DFT results

CdF6Hf, (001) film, thickness of about 8 Å, with substitution of the outermost F by Br by PBEsol => theoretical Eg 3.03 eV
ordered Ga0.5Al0.25In0.25Te0.25Se0.25S0.5 [Cm, #8] by HSE06+D3(BJ) => theoretical Eg 1.65 eV
MgZr3 [Pmmn], (001) surface, 11.0 Å film by r2SCAN+SOC => theoretical Eg 0.00 eV
SrNb2O6 (strontium metaniobate) [C2/m, #12] by HSE06 => theoretical Eg 5.16 eV [experimental value: SrNb2O6 (P21/c): band gap 4.18 eV (powder, UV-vis diffuse reflectance absorption edge)]
HfNb2Ga2 [P4/mbm], (100) surface, 17.5 Å film by HISS => theoretical Eg 0.00 eV
MgCu2In [Fm-3m], (110) surface, 11.1 Å film by PBEsol => theoretical Eg 0.00 eV
SnTi5, (100) film, thickness of about 8 Å, with substitution of the outermost Ti by Nb by HISS => theoretical Eg 0.00 eV
Co6Mn5Si [Immm, #71], (001) surface, t_film = 11.9 Å by HSE06 => theoretical Eg 0.00 eV
Co2NiW, (100) film, ~9 Å thick ({110} of the parent tetragonal lattice), outermost Co replaced by Pt by optB86b-vdW => theoretical Eg 0.00 eV
ordered PdTeSe0.5S0.5 [P3m1, #156] by HSE06+D3(BJ) => theoretical Eg 0.00 eV
B6CrV2 [P6/mmm, #191], (10-10) surface, t_film = 4.4 Å by r2SCAN => theoretical Eg 0.00 eV
Au3Cu7 [C2/m, #12] by HSEsol => theoretical Eg 0.00 eV
B4Ta3 [Immm, #71] by HSE06 => theoretical Eg 0.00 eV
TaGeTe4 [Cmc21] by r2SCAN+D3(BJ) => theoretical Eg 0.00 eV
Fe3PdPt2 [P4/mmm, #123], (101) surface, t_film = 10.4 Å by rev-vdW-DF2 => theoretical Eg 0.00 eV
CoHfSi [Pnma, #62], (001) surface, t_film = 7.0 Å by BEEF-vdW => theoretical Eg 0.00 eV
IrGaO4 [I41md] by HSE06 => theoretical Eg 0.00 eV
NaRhSe2 [R-3m], (11-20) surface, 9.4 Å film by r2SCAN (remark: doubtful: the gap is so narrow that the bands may be crossed or inverted) => theoretical Eg 0.04 eV
Nb4W3, (0001) film, about 13 Å thick ({111} on the underlying cubic axes) by HSE06 => theoretical Eg 0.00 eV
Cl6CsHgIn [P312, #149], (11-20) surface, t_film = 6.8 Å by HISS => theoretical Eg 5.39 eV
Ni2Pt [I41/amd, #141] by PBEsol+DMFT => theoretical Eg 0.00 eV
Y6In2N [Fm-3m] by r2SCAN+D3(BJ)-ATM => theoretical Eg 0.00 eV
AuCuSn2 [P-3m1, #164] by PBEsol => theoretical Eg 0.00 eV
Cu2GaMg3Y3 [P-62m, #189] by HISS => theoretical Eg 0.00 eV